GFN1-xTB (tight binding) run on SnPbSi₂Ge₄ (Fmm2, #42), -1.5% equibiaxial strain in (001) finished: cell volume per atom = 26 A^3/atom
vdW-DF-cx run on NaSe₂NbO₇ (Cmcm, #63) finished: cell volume per atom = 14 A^3/atom
PBEsol run on BaMnO₃ (P6₃mc, #186), ferromagnetic (0001) sheets with alternating magnetization finished: cell volume per atom = 13 A^3/atom [experiment: BaMnO3 (P63/mmc): volume = 13.03 Å³/atom (diffraction)]
PW91 run on w-BN (P63mc) finished: cell volume per atom = 6 A^3/atom [experiment: BN (F-43m): volume = 5.91 Å³/atom (diffraction)]
r2SCAN run on Sc₂TaNbO₈ (P2, #3) finished: cell volume per atom = 12 A^3/atom
PET-MAD-S 1.6 (machine-learned potential) run on Pt₂Hg₃Sn (R3m, #160) finished: cell volume per atom = 23 A^3/atom
PBEsol run on ordered Zr₀.₅Hf₀.₅S₂ (P-4m2, #115) finished: cell volume per atom = 20 A^3/atom
LDA run on SnGe₅Se₂Te₄ (Cm, #8), -1% strain applied along the [001] axis finished: cell volume per atom = 25 A^3/atom
LDA run on Y₂Sc₃AlN₆ (P3m1, #156), +1.5% equibiaxial strain in (0001) finished: cell volume per atom = 12 A^3/atom
PET-MAD-S 1.6 (machine-learned potential) run on Cd₂HgS₂Se (Imm2, #44) finished: cell volume per atom = 27 A^3/atom
PBEsol run on TiNiGe2 (Pmn21) finished: cell volume per atom = 14 A^3/atom
PBEsol run on FePtNi₆ (P4/mmm, #123) finished: cell volume per atom = 11 A^3/atom
MACE-MPA-0 (machine-learned potential) run on SnGe2SiO8 (Pmmm), -0.75% biaxial strain in the (001) plane finished: cell volume per atom = 10 A^3/atom
r2SCAN+rVV10 run on CaZnO₂ (P-4m2, #115) finished: cell volume per atom = 13 A^3/atom
MACE-MPA-0 (machine-learned potential) run on Pd₅InAs (P4/mmm, #123), -1% equibiaxial strain in (001) finished: cell volume per atom = 17 A^3/atom
optB86b-vdW run on Cr₃B₄ (Immm, #71), +3% equibiaxial strain in (100) finished: cell volume per atom = 8 A^3/atom [experiment: unstrained Cr3B4 (Immm): volume = 8.20 Å³/atom (diffraction)]
PBE run on CuPt-ordered InGaSb2 (R3m) finished: cell volume per atom = 34 A^3/atom
PBEsol run on ordered AlP₀.₂₅As₀.₇₅ (Pmm2, #25), +2% equibiaxial strain in (001) finished: cell volume per atom = 23 A^3/atom
PW91 run on NaIn (Pmmn) finished: cell volume per atom = 28 A^3/atom [experiment: NaIn (Fd-3m): volume = 24.63 Å³/atom (diffraction)]
MACE-MPA-0+D3(BJ) (machine-learned potential) run on GdGa₃O₆ (Cm, #8) finished: cell volume per atom = 12 A^3/atom
PBEsol run on Zr3Si3P8 (P-6), at 5 GPa finished: cell volume per atom = 18 A^3/atom
PBE run on cubic KBH4 (F-43m), -2% uniaxial strain along [110] finished: cell volume per atom = 12 A^3/atom [experiment: unstrained KBH4 (P42/nmc): volume = 12.01 Å³/atom (diffraction)]
r2SCAN run on SrBr₂ (P4₂/mnm, #136) finished: cell volume per atom = 39 A^3/atom [experiment: SrBr2 (P4/n): volume = 32.22 Å³/atom (diffraction)]
PBE run on TaP (P-6m2, #187) finished: cell volume per atom = 16 A^3/atom